Task: estimate the DFT-r2SCAN result for Rb3Ta3O6(BO3)2 (P-62m).
Answer: theoretical least direct gap 3.31 eV

Q: What does DFT-HSE06 give for BaSe3 (P-421m)?
A: The theoretical least direct gap is 1.99 eV.
Experimentally, it has a smallest direct gap of 1.7 eV (powder, optical absorption edge).

Q: What does r2SCANh give for Ni5Ti3O12 (R3)?
A: The theoretical least direct gap is 1.83 eV, the density is 5.38 g/cm³ and the energy above competing phases is 33 meV/atom.

Q: What does DFT-HSE06 give for (NO)(PF6) (P21)?
A: The theoretical least direct gap is 4.65 eV.

Task: estimate the DFT-HSE06 result for Rb2O2 (Immm).
Answer: theoretical least direct gap 3.47 eV and theoretical band gap with spin-orbit coupling 3.39 eV

Q: What does DFT-HSE06 give for La3Ga2Al3O12 (I41/acd)?
A: The theoretical least direct gap is 5.18 eV and the theoretical band gap with spin-orbit coupling is 5.18 eV.

Task: estimate the DFT-HSE06 result for BiGaO3 (R3c).
Answer: theoretical least direct gap 4.57 eV, theoretical band gap with spin-orbit coupling 4.03 eV and density 8.89 g/cm³

Q: What does DFT-HSE06 give for Ba6Sn2OS (P21/c)?
A: The theoretical least direct gap is 0.80 eV.

Q: What does DFT-HSE06 give for Ba3NiC6 (P63/m)?
A: The theoretical least direct gap is 1.30 eV.

Task: estimate the DFT-HSE06 result for TaNbSiTe4 (P21/c).
Answer: theoretical least direct gap 0.46 eV

Task: estimate the DFT-HSE06 result for Ba4Al6WO16 (I-4m2).
Answer: theoretical least direct gap 5.57 eV and theoretical band gap with spin-orbit coupling 5.57 eV

Q: What does DFT-r2SCAN give for Be10O7N2 (P3m1)?
A: The theoretical least direct gap is 5.82 eV.